First-principles data

CuAuGaBO4 (space group I-4)
functional: PBEsol+D3(BJ)
remark: doubtful: it includes the strain energy of another functional's geometry
enthalpy of formation: -1.17 eV atom⁻¹

ZrAs2O6F2 (space group P-3m1, trigonal), external pressure of 4 GPa
functional: HSE06+D3
atomic volume: 12.9 Å³/atom

Pt2Mg3In (space group Pn-3m, cubic)
functional: DFT (PBEsol)
enthalpy of formation: -0.56 eV atom⁻¹

ordered Si0.5Sn0.5 (space group Pmna, orthorhombic)
functional: PET-OMAD-S (machine-learned potential)
remark: metallic, and in good metals electrons carry most of the heat; the lattice part leaves out scattering by electrons, so may be too high
direction-averaged lattice contribution to the thermal conductivity at room temperature: 7.520 W/(m K)
orientation-averaged phonon thermal conductivity at room temperature for isotopically pure material: 7.811 W/(m K)

TaNbTiSi6 (space group P2, monoclinic)
functional: BEEF-vdW
electronic density of states near the Fermi level (within about 0.2 eV): 0.257 states/eV per atom

Ta2AlC MAX phase, (11-20) biaxial strain, ε_∥ = -3%, ε_⊥ = 0
functional: PET-MAD-S 1.6 (machine-learned potential)
strain energy: 30.12 meV atom⁻¹
average of the two in-plane principal stresses (tension taken as positive): -12.39 GPa

Zr2VC3 (space group P4/mmm, tetragonal), using the Ta2VC3 cell parameters
functional: DFT (r2SCAN)
electronic density of states near the Fermi level (within about 0.4 eV): 0.324 states/eV per atom

tetragonal SrC2 (space group I4/mmm)
functional: LAK
theoretical E_gap: 2.16 eV

VNbCN (space group R-3m, rhombohedral)
functional: DFT (PBEsol)
remark: without LO-TO splitting
highest phonon wavenumber at q = 0 (without LO–TO splitting): 703 cm⁻¹

Na2CsNbO4 (space group I-42m, tetragonal)
functional: HISS
remark: without LO-TO splitting
highest phonon wavenumber at q = 0 (without LO–TO splitting): 854 cm⁻¹

Ni3In (space group Pm-3m, cubic), uniaxial [001] strain of +2.4%, laterally clamped
functional: hybrid DFT (HSE06)
remark: without LO-TO splitting
highest phonon wavenumber at q = 0 (without LO–TO splitting): 241 cm⁻¹

ScMn3Pb2 (space group P-3m1, trigonal)
functional: DFT (PBEsol)
remark: not the ground state
isotropic Poisson ratio (VRH): 0.344
longitudinal acoustic velocity (polycrystalline average): 3.702 km/s
aggregate shear-wave velocity V_S: 1.805 km/s
Debye temperature from elastic wave velocities: 230.6 K

Sr2TiSnO6 (space group I4/m, tetragonal)
functional: DFT (PBEsol)
atomic volume: 12.5 Å³/atom

RbSc2Cl7 (space group Cmmm), -3% biaxial strain in the (001) plane
functional: DFT (r2SCAN)
theoretical E_g^dir: 2.848 eV

Rh10SnPb (space group C2/m, monoclinic)
functional: PET-OMAD-S (machine-learned potential)
K_0: 226 GPa

NbSi (space group Pnma, orthorhombic)
functional: rev-vdW-DF2
electronic density of states near the Fermi level (within about 0.2 eV): 0.563 states/eV per atom

BaHfP2O8 (space group P-3m1, trigonal), (0001) in-plane biaxial strain of -0.75%
functional: DFT (PBEsol)
strain energy: 1.184 meV atom⁻¹
average of the two in-plane principal stresses (tension taken as positive): -1.711 GPa

Mg2CdZnSe4 (space group Cm)
functional: DFT-LDA
theoretical E_g^dir: 1.509 eV

alpha-lead(IV) oxide, +1% axial strain in the [100] direction
functional: PET-OMAD-S+D3(BJ) (machine-learned potential)
lowest zone-centre optic mode frequency (negative when imaginary): 67.15 cm⁻¹

scandium sesquitelluride (space group R-3c, rhombohedral)
functional: DFT (r2SCAN)
remark: without LO-TO splitting
highest phonon wavenumber at q = 0 (without LO–TO splitting): 262 cm⁻¹

TiAl3-type Pd3In (space group I4/mmm, tetragonal)
functional: PET-OMat-S (machine-learned potential)
lowest zone-centre optic mode frequency (negative when imaginary): 122.4 cm⁻¹

RbK4AuP2 (space group R-3m)
functional: DFT (r2SCAN)
enthalpy of formation: -0.49 eV atom⁻¹

YGe2TaO8 (space group I-4m2, tetragonal)
functional: PET-OMat-S (machine-learned potential)
polycrystalline shear modulus in the Voigt-Reuss-Hill approximation: 78.65 GPa
VRH-averaged elastic modulus E: 206.3 GPa
single-crystal elastic constant C11: 322.9 GPa
single-crystal elastic constant C12: 64.01 GPa
single-crystal elastic constant C13: 120.2 GPa
single-crystal elastic constant C33: 419.8 GPa

InHCl (space group Immm, orthorhombic)
functional: DFT (PBEsol)
atomic volume: 30.1 Å³/atom

GaIn3As3Sb (space group Cm)
functional: DFT (r2SCAN)
enthalpy of formation: -0.36 eV atom⁻¹

Ca3NiAl3Si2 (space group P-62m, hexagonal)
functional: DFT (r2SCAN)
ρ_ph(300 K) in the ab plane: 32.58 μΩ-cm
phonon resistivity ρ_ph parallel to c at room temperature: 54.12 μΩ-cm
electron-phonon coupling strength λ: 0.368
electron mean free path (EMFP) at room temperature: 7.707 nm

VCr3Se3S3 (space group P1, triclinic)
functional: hybrid DFT (HSE06)
remark: not the ground state
theoretical E_gap: 0.70 eV

Ga2AlN3 (space group Imm2, orthorhombic)
functional: AM05
theoretical E_g^dir: 2.499 eV
lab value: Ga2AlN3 (alloy, P63mc): band gap = 4.09 eV (film, photoluminescence peak)

La3Y2LuSb3P3 (space group Cm, monoclinic)
functional: hybrid DFT (HSE06)
atomic volume: 28.2 Å³/atom

ZnCdP4 (space group Pc)
functional: DFT (PBEsol)
K_0: 69 GPa

LiClF2 (space group R-3m, rhombohedral)
functional: DFT (PBEsol)
theoretical E_g^dir: 1.623 eV

LaNi3Cu2 (space group P6/mmm, hexagonal)
functional: DFT (r2SCAN)
ρλ figure of merit for c-axis transport: 10.32 10⁻¹⁶ Ω m²